hcp Tm (space group No. 194); RPBE; bulk modulus 42 GPa [experimental value: bulk modulus 44.5 GPa (CRC handbook value)]
α-BiB₃O₆ (space group No. 5); HSEsol, Reuss's bound, as under hydrostatic pressure; bulk modulus 26 GPa [experimental value: bulk modulus 38 GPa (high-pressure powder XRD)]